Compound & Space group & System & experimental value & Functional & Remark & Result \\
\hline
Pb2SiGe3 & P3m1 & - & - & PBEsol & - & density of states within about 0.2 eV of the Fermi energy 0.153 states/eV per atom \\
TiMoSTe3 & P3m1 & on the lattice of WMoSTe3 & - & rev-vdW-DF2 & - & density of states within about 0.2 eV of the Fermi energy 0.555 states/eV per atom \\
AuAg₃In₄ & P3m1 & +1.6% [0001] uniaxial strain & - & RPBE & - & density of states within about 0.2 eV of the Fermi energy 0.303 states/eV per atom \\
NbNiAl₂ & I4̄m2 & biaxially strained by +3% in the (001) plane & - & PBEsol & - & density of states within about 0.2 eV of the Fermi energy 0.844 states/eV per atom; total energy per atom referenced to zero strain 16.01 meV per atom; ⟨σ_∥⟩ (tension positive) 5.652 GPa \\
NbVN₂ & Pmm2 & biaxially strained by -0.8% in the (001) plane & - & PBE & - & density of states within about 0.2 eV of the Fermi energy 0.140 states/eV per atom; total energy per atom referenced to zero strain 2.892 meV per atom; ⟨σ_∥⟩ (tension positive) -5.935 GPa \\
lithium zinc antimonide & P4/nmm & biaxially strained by +1% in the (100) plane & - & r2SCAN & doubtful & density of states within about 0.2 eV of the Fermi energy 0.045 states/eV per atom \\
SnTiSe4 & - & sheet, on the lattice of SnGeSe4 & - & LDA & - & density of states within about 0.2 eV of the Fermi energy 0.267 states/eV per atom \\
MgHfZr2 & Pmm2 & at 8 GPa & - & PBEsol & - & density of states within about 0.2 eV of the Fermi energy 1.036 states/eV per atom \\
CaMg₄Y & F4̄3m & - & - & PBE+U & - & density of states within about 0.2 eV of the Fermi energy 0.713 states/eV per atom \\
TiWCr₂C₂ & P4mm & ε = +1.5% along [110], all other strain components zero & - & LAK & - & density of states within about 0.2 eV of the Fermi energy 0.560 states/eV per atom \\
Pt3PdSi4 & Pm & +2% uniaxial strain along [100], other dimensions held & - & PBE & - & density of states within about 0.2 eV of the Fermi energy 0.255 states/eV per atom; total energy per atom referenced to zero strain 4.671 meV per atom; longitudinal stress in uniaxial tension (+) or compression (−) 4.826 GPa \\
YLaN₂ & P4/mmm & - & - & revPBE & doubtful & density of states within about 0.2 eV of the Fermi energy 0.092 states/eV per atom \\
MnRhAs & P6̄2m & - & ordered moment = 3.55 μB (for Mn, roughly, at 6 K, by neutron diffraction) & WC & - & density of states within about 0.2 eV of the Fermi energy 0.585 states/eV per atom; degree of spin polarisation around E_F -47.42 %; maximum atom-resolved spin moment 3.333 μ_B \\
Pt₃Fe & R3̄m & - & Pt3Fe (Cu3Au type, Pm-3m): ordered moment = 3.3 μB (for Fe, 0 K, saturation moment) & revTPSS & - & density of states within about 0.2 eV of the Fermi energy 0.945 states/eV per atom; Fermi-surface average of v_F 4.552 10⁵ m/s; degree of spin polarisation around E_F -1.75 %; maximum atom-resolved spin moment 2.965 μ_B \\
Zr₂Nb₃N₅ & R3̄m & - & - & PBE & - & density of states within about 0.2 eV of the Fermi energy 0.436 states/eV per atom \\
palladium monosilicide & Pm3̄m & at p = 1.5 GPa & - & PBEsol & - & density of states within about 0.2 eV of the Fermi energy 0.331 states/eV per atom; Fermi-surface average of v_F 9.430 10⁵ m/s; enthalpy difference with respect to the Pnma structure 256.3 meV per atom \\
CuIn₄ & I4/mmm & +2% [001] uniaxial strain & - & PBE & - & density of states within about 0.2 eV of the Fermi energy 0.415 states/eV per atom; longitudinal stress in uniaxial tension (+) or compression (−) 0.261 GPa \\
VNbCN & R3m & -2.4% biaxial strain in the (0001) plane & - & r2SCAN & - & density of states within about 0.2 eV of the Fermi energy 0.397 states/eV per atom; Fermi-surface average of v_F 4.995 10⁵ m/s; total energy per atom referenced to zero strain 22.84 meV per atom; ⟨σ_∥⟩ (tension positive) -15.48 GPa \\
TiWRu₂ & P4/mmm & biaxially strained by -4.5% in the (001) plane & - & PBE & - & density of states within about 0.2 eV of the Fermi energy 0.687 states/eV per atom; Fermi-surface average of v_F 5.130 10⁵ m/s; total energy per atom referenced to zero strain 66.31 meV per atom; ⟨σ_∥⟩ (tension positive) -15.57 GPa \\
Pt₃Cd₃Al₂ & Pmm2 & - & - & PBE & - & density of states within about 0.2 eV of the Fermi energy 0.311 states/eV per atom \\
Cu₄PtNi₂Al & R3̄m & at p = 12 GPa & - & PBEsol & - & density of states within about 0.2 eV of the Fermi energy 0.482 states/eV per atom \\
TaNbRu₅Pt & Pmm2 & biaxially strained by -1% in the (001) plane & - & PBE & - & density of states within about 0.2 eV of the Fermi energy 0.979 states/eV per atom; total energy per atom referenced to zero strain 4.255 meV per atom; ⟨σ_∥⟩ (tension positive) -4.346 GPa \\
TaVSe₅ & I4mm & at p = 4 GPa & - & PBEsol & - & density of states within about 0.2 eV of the Fermi energy 0.614 states/eV per atom \\
RuNi₆Al & P4/mmm & - & - & PBE & - & density of states within about 0.2 eV of the Fermi energy 1.081 states/eV per atom; degree of spin polarisation around E_F -19.62 %; maximum atom-resolved spin moment 1.300 μ_B \\